Task: estimate the DSH result for ordered Mg₀.₅Zn₀.₅S (R3m).
Answer: computed bandgap 4.39 eV

Q: What does HSE06 hybrid DFT give for Ag2ICl (P4/mmm)?
A: The computed bandgap is 1.52 eV.

Q: What does PBEsol+DMFT give for NiAsTe (Pmn21) (on the lattice of NiAsSe)?
A: The computed bandgap is 0.00 eV.

Task: estimate the HSE06 hybrid DFT result for Cs₂Te₅ (C2/m).
Answer: computed bandgap 1.16 eV

Task: estimate the GLLB-SC result for BaSbH (R3m).
Answer: computed bandgap 1.18 eV

Task: estimate the r2SCAN0 result for In3GaSe3S (Cm) (at 4 GPa).
Answer: computed bandgap 2.24 eV

Q: What does HSE06 hybrid DFT give for Nb₃Ti₄Mo (P4/mmm)?
A: The computed bandgap is 0.00 eV.

Task: estimate the WC result for MnIrRhSn (Pmmm) (with the lattice vectors of MnCoIrSn).
Answer: computed bandgap 0.00 eV

Task: estimate the HSE12 result for In3Ga3Sb2As2P2 (Cm).
Answer: computed bandgap 0.87 eV

Task: estimate the WC result for BaIn₂S₂Se₂ (Cccm).
Answer: computed bandgap 1.96 eV

Task: estimate the HSE06 hybrid DFT result for CaAg₂GaGe (I4mm) (with the lattice vectors of SrAg₂GaGe).
Answer: computed bandgap 0.00 eV

As measured, unstrained CuBiW2O8 (P1) has a band gap of 1.8 eV (powder, UV-visible absorption).
Task: estimate the DD-r2SCANH result for CuBiW₂O₈ (P1) (biaxially strained by -1% in the (001) plane).
Answer: computed bandgap 2.45 eV

Task: estimate the PBEsol+DMFT result for MnIr₂ (Cmmm) (uniaxially strained by +3.6% along [010], zero transverse strain).
Answer: computed bandgap 0.00 eV

Task: estimate the OFR2 result for Zn2SnSe4 (I-4) (at 3 GPa).
Answer: computed bandgap 1.05 eV

Q: What does HSE06 hybrid DFT give for LuNa₂GaS₄ (I4̄)?
A: The computed bandgap is 4.21 eV.

Q: What does HSE06 hybrid DFT give for Ge₄S₂SeTe (R3m) (remark: doubtful: the cell's symmetry or starting geometry may have kept it from a lower structure)?
A: The computed bandgap is 0.24 eV.